Within r²SCAN, orthorhombic AuCuS (space group Cmcm, no. 63) is found to have an atomic volume of 18.5 Å^3/atom.
Within rev-vdW-DF2, γ-InSe (space group R3m, no. 160) ((10-10)-plane biaxial strain: +1.2%) is found to have an atomic volume of 30.4 Å^3/atom.
rhombohedral AlInSe3 (space group R3m, no. 160) was studied in r²SCAN+D3(BJ), where its atomic volume equals 24.8 Å^3/atom.
Within PBEsol, cubic TiMn4Al (space group F-43m, no. 216) ((111)-plane biaxial strain: -1.5%) is found to have an atomic volume of 11.8 Å^3/atom.
Within r²SCAN, Sn3Cd3STe5 (space group Cm) is found to have an atomic volume of 29.5 Å^3/atom.
Sn5Se3Te2 (space group C2/m) (at 1.5 GPa) was studied in PET-OMAD-S (machine-learned potential), where its atomic volume equals 27.3 Å^3/atom.
Within r²SCAN, orthorhombic ScPt2Ga (space group Cmcm, no. 63) is found to have an atomic volume of 16.6 Å^3/atom.
hexagonal ordered Cs0.5Rb0.5LaO2 (space group P-6m2, no. 187) (uniaxial strain ∥ [1-100]: -1%) was studied in r²SCAN, where its atomic volume equals 20.3 Å^3/atom.
tetragonal IrRh6In (space group P4/mmm, no. 123) was studied in PBEsol, where its atomic volume equals 14.2 Å^3/atom.
Within r²SCAN, SrWAs3 (space group C2/m) is found to have an atomic volume of 27.3 Å^3/atom.
Within PBEsol, rhombohedral Mn3PO7 (space group R3m, no. 160) is found to have an atomic volume of 11.5 Å^3/atom.
rhombohedral WNb (space group R-3m, no. 166) was studied in vdW-DF-cx, where its atomic volume equals 17.1 Å^3/atom.
Within r²SCAN+D3(BJ), cubic Xe (space group Im-3m, no. 229) (0.5 GPa) is found to have an atomic volume of 55.7 Å^3/atom.
Within MACE-MPA-0 (machine-learned potential), monoclinic Ti5Au7 (space group C2/m, no. 12) is found to have an atomic volume of 17.1 Å^3/atom.
Within vdW-DF-C09, tetragonal SrY2F8 (space group P4/mmm, no. 123) is found to have an atomic volume of 15.2 Å^3/atom.
Within r²SCAN+D3(BJ), hexagonal TiTe2 (space group P6_3/mmc, no. 194) is found to have an atomic volume of 27.8 Å^3/atom. Measurements on TiTe2 (P-3m1) find a volume of 26.76 Å³/atom (diffraction).
Within PET-OMat-S (machine-learned potential), tetragonal Y5AgIn4 (space group P4/mmm, no. 123) is found to have an atomic volume of 26.2 Å^3/atom.
Within PBEsol, rhombohedral Bi8Te3 (space group R-3m, no. 166) (6 GPa) is found to have an atomic volume of 30.6 Å^3/atom.
Within HSE12s, orthorhombic Nb3B4 (space group Immm, no. 71) ((100)-plane biaxial strain: -1%) is found to have an atomic volume of 10.1 Å^3/atom. Experimentally, unstrained Nb3B4 (Immm) has a volume of 10.97 Å³/atom (diffraction).
Within r²SCAN+SOC, Zr4Ta4SiGe3 (space group Pm) is found to have an atomic volume of 18.3 Å^3/atom.
Within PBEsol, rhombohedral Ru3PtAl4 (space group R-3m, no. 166) ((0001)-plane biaxial strain: -1.5%) is found to have an atomic volume of 13.0 Å^3/atom.
InAlAsSb (space group P4/mmm) was studied in LDA, where its atomic volume equals 22.3 Å^3/atom.
Within LDA, triclinic C2H4FNO (space group P-1, no. 2) is found to have an atomic volume of 7.7 Å^3/atom. Measurements on it find a volume of 9.67 Å³/atom (diffraction).
tetragonal Pd8Cd (space group I4/mmm, no. 139) was studied in MACE-MPA-0 (machine-learned potential), where its atomic volume equals 15.9 Å^3/atom.
beta-MoNi4 was studied in rMS-RPBEl, where its atomic volume equals 11.4 Å^3/atom. As measured, it has a volume of 11.66 Å³/atom (diffraction).
Within rMS-RPBEl, cubic YCrNi4 (space group F-43m, no. 216) is found to have an atomic volume of 13.8 Å^3/atom.
Sc2Hf2O7 (space group Fd-3m) was studied in SevenNet-l3i5 (machine-learned potential), where its atomic volume equals 12.2 Å^3/atom.
Within PBE0, Ba3SiSe (space group Imma) is found to have an atomic volume of 43.3 Å^3/atom.
tetragonal YSc4Ir5 (space group P4/mmm, no. 123) was studied in BEEF-vdW, where its atomic volume equals 17.6 Å^3/atom.
Within PBEsol, tetragonal Ti2NbCu6Al3 (space group P4/mmm, no. 123) ((001)-plane biaxial strain: -0.5%) is found to have an atomic volume of 13.4 Å^3/atom.
Within r²SCAN+rVV10, rhombohedral La3Te4 (space group R-3m, no. 166) is found to have an atomic volume of 37.8 Å^3/atom. In experiments on La3Te4 (I-43d), the volume is 31.88 Å³/atom (diffraction).
monoclinic Ba2YInAg2S2Se4 (space group C2/m, no. 12) (uniaxial strain ∥ [100]: +1.5%) was studied in r²SCAN, where its atomic volume equals 26.0 Å^3/atom.